| formula | space group | system | functional | volume [Å³ per atom] | experiment |
|---|---|---|---|---|---|
| Zn4Sn3GeN8 | P1 | - | PBEsol+D3 | 13 | - |
| LiY2AuO2Te2 | P-4m2 | +0.8% uniaxial strain along [100] | HISS | 20 | - |
| Ba2NbSnO6 | P4/mmm | - | MACE-MPA-0 (machine-learned potential) | 15 | - |
| In2GaAlP2As2 | Cm | - | MACE-MPA-0 (machine-learned potential) | 25 | - |
| SrCu2Ge2 | I4/mmm | - | HSE | 19 | - |
| Al2NP | R3m | -4.5% equibiaxial strain in (0001) | r²SCAN | 14 | - |
| Sr3InPO3 | P63/mmc | - | r²SCAN | 24 | - |
| GaCl3 | P-1 | under 1.5 GPa | rVV10 | 24 | GaCl3 (C2/m) at ambient pressure: volume 29.31 Å³/atom (diffraction) |
| Mg2HgZnTe4 | Pmm2 | - | HSE | 33 | - |
| CaZn2GaSi | I-4m2 | - | GAM | 18 | - |
| Ir2CuZn5 | I4/mmm | - | MACE-MPA-0 (machine-learned potential) | 14 | - |
| MgZrIrAl | F-43m | - | SG4 | 16 | - |
| AlGa2B6 | R-3m | - | HSE | 9 | - |
| NbRu2 | Fd-3m | - | GGA-PBEsol | 15 | - |
| WC-type HfS | - | - | r²SCAN | 17 | - |
| AlGa2P2Sb | Cm | +1% equibiaxial strain in (100) | AM05 | 23 | - |